Simulation summary

Calculations on VInSn4 (P4/mcc) with DFT-r2SCAN yield a mean atomic volume of 24.3 Å3/atom. With r2SCAN+rVV10, we obtain for HgInPuSb (#47) a mean atomic volume of 24.8 Å3/atom. With r2SCAN+rVV10, we obtain for BaRh4Sb12 (Im-3) a mean atomic volume of 24.2 Å3/atom. With DFT-r2SCAN, we obtain for LaPdPt2 (#123) a mean atomic volume of 18.6 Å3/atom. Calculations on CuHPO3·2H2O (#14) with r2SCAN+rVV10 yield a mean atomic volume of 8.7 Å3/atom. Measurements on it find a volume of 9.02 Å³/atom (296 K, diffraction). Calculations on AlCu2Pd (#216) with DFT-r2SCAN yield a mean atomic volume of 12.9 Å3/atom. Calculations on Ce2CoIn8 (#123) with DFT-r2SCAN yield a mean atomic volume of 24.1 Å3/atom. In the lab, Ce2CoIn8 (P4/mmm) shows a volume of 23.98 Å³/atom (diffraction). With DFT-r2SCAN, we obtain for GeSe4Y5 (#87) a mean atomic volume of 24.3 Å3/atom. With DFT-r2SCAN, we obtain for La5Cu4Ag (P4/mmm) a mean atomic volume of 24.9 Å3/atom. Calculations on Zr2Zn2Ga (Cmmm) with DFT-r2SCAN yield a mean atomic volume of 17.6 Å3/atom. With DFT-r2SCAN, we obtain for O4TiZr (#88) a mean atomic volume of 10.8 Å3/atom. With DFT-r2SCAN, we obtain for AsPdSr (#109) a mean atomic volume of 23.4 Å3/atom. With r2SCAN+U, we obtain for Ca2MnO3 (#71) a mean atomic volume of 12.8 Å3/atom. With DFT-r2SCAN, we obtain for LaNiPd (P-6m2) a mean atomic volume of 21.0 Å3/atom. Calculations on FNaO4VY (#12) with DFT-r2SCAN yield a mean atomic volume of 13.2 Å3/atom. Calculations on Cu3Ir3S8 (#166) with DFT-r2SCAN yield a mean atomic volume of 17.0 Å3/atom.